Calculations on trigonal lutetium(III) fluoride (LuF₃) (space group P3̄c1, No. 165) (+1.2% uniaxial strain along [0001]) with DFT-PBEsol yield a mean atomic volume of 10.5 A^3/atom.

Calculations on monoclinic ordered IrGe₀.₂₅Si₀.₇₅ (space group Pm, No. 6) with DFT-PBE yield a mean atomic volume of 14.9 A^3/atom.

Calculations on trigonal S₂MoO₉ (space group P3̄m1, No. 164) with MACE-MPA-0 (machine-learned potential) yield a mean atomic volume of 11.1 A^3/atom.

Experimentally, PtS2 (P-3m1) has a volume of 18.26 Å³/atom (diffraction). With rev-vdW-DF2, we obtain for 1T-platinum disulphide a mean atomic volume of 18.1 A^3/atom.

Calculations on monoclinic Li₄GeCO₆ (space group C2, No. 5) (at 16 GPa) with PET-MAD-S 1.6 (machine-learned potential) yield a mean atomic volume of 8.2 A^3/atom.

With rev-vdW-DF2, we obtain for trigonal MoW₂NbS₈ (space group P3m1, No. 156) (-1% biaxial strain in the (0001) plane) a mean atomic volume of 17.9 A^3/atom.

In experiments on unstrained CdTe (F-43m), the volume is 34.01 Å³/atom (diffraction). Calculations on zinc-blende cadmium(II) telluride (+1% biaxial strain in the (111) plane) with DFT-r2SCAN yield a mean atomic volume of 35.7 A^3/atom.

With PW91, we obtain for TaSiC2 (space group P3m1) a mean atomic volume of 12.4 A^3/atom.

As measured, TaNi2 (I4/mmm) at ambient pressure has a volume of 13.11 Å³/atom (diffraction). Calculations on TaNi2 (space group I4/mmm) (at 15 GPa) with EAM (force field) (remark: doubtful: it relaxed to a cell whose proportions differ from the given one's by over 8%) yield a mean atomic volume of 11.5 A^3/atom.

With DFT-PBEsol, we obtain for Hf2NbCN2 (space group Immm) a mean atomic volume of 11.3 A^3/atom.

With DFT-r2SCAN, we obtain for Sc2AlN3 (space group I4/mmm) (+3% uniaxial strain along [110]) a mean atomic volume of 10.7 A^3/atom.

With DFT-PBEsol, we obtain for orthorhombic FeLi₂O₃ (space group Cmc2₁, No. 36) (+1% biaxial strain in the (100) plane) a mean atomic volume of 10.7 A^3/atom.